[GFN1-xTB (tight binding)] S₈SiTi₃ in C2/m: volume = 16.8 Å³/atom
[r²SCAN+rVV10] Mo₂SeTa₂Te₇ in Pm, +0.75% biaxial strain in the (001) plane: volume = 25.8 Å³/atom
[MACE-MPA-0 (machine-learned potential)] LiZnC12 in P6/mmm, -0.8% biaxial strain in the (11-20) plane (remark: doubtful: it relaxed to a cell whose proportions differ from the given one's by over 8%): volume = 11.8 Å³/atom
[PET-MAD-S 1.6 (machine-learned potential)] MgBi2SnO6 in Cm, at 7.5 GPa: volume = 12.9 Å³/atom
[PET-OMat-S (machine-learned potential)] LaO₆Sc₂Y in P3̄m1, +1.5% biaxial strain in the (0001) plane: volume = 14.7 Å³/atom
[DFT (LDA)] SiSe2 in I-42d: volume = 24.3 Å³/atom [experiment: SiSe2 (Ibam): volume = 28.25 Å³/atom (diffraction)]
[DFT-PBEsol] rock-salt LuSe in Fm-3m: volume = 21.4 Å³/atom [experiment: volume = 21.67 Å³/atom (diffraction)]
[vdW-DF-cx] Al₃CoTaTi in Amm2, +2.25% biaxial strain in the (010) plane: volume = 15.1 Å³/atom
[DFT-PBE] yttrium dialuminide (YAl₂) in Fd3̄m: volume = 20.4 Å³/atom
[MEAM (force field)] Co₃Fe₃Mn₂ in Pmm2: volume = 11.7 Å³/atom
[DFT-PBE] cubic ReO3 in Pm-3m, -1% uniaxial strain along [001]: volume = 13.4 Å³/atom [experiment: unstrained ReO3 (Pm-3m): volume = 13.02 Å³/atom (diffraction)]
[rev-vdW-DF2] rock-salt InN in Fm-3m: volume = 13.1 Å³/atom [experiment: InN (P63mc): volume = 15.39 Å³/atom (diffraction)]
[DFT-PBEsol] S₄Se₄Sn₃Ti in C2/m, +2% biaxial strain in the (010) plane: volume = 24.3 Å³/atom
[MACE-MPA-0 (machine-learned potential)] Co₃Mn in P4/mmm, -2% biaxial strain in the (001) plane: volume = 11.4 Å³/atom
[PBE+D3(BJ)] beta-gallium selenide in P6₃/mmc: volume = 24.5 Å³/atom [experiment: volume = 24.24 Å³/atom (diffraction)]
[EAM (force field)] Fe2PtPd3Ni2 in Pmm2, +1.6% biaxial strain in the (001) plane: volume = 13.2 Å³/atom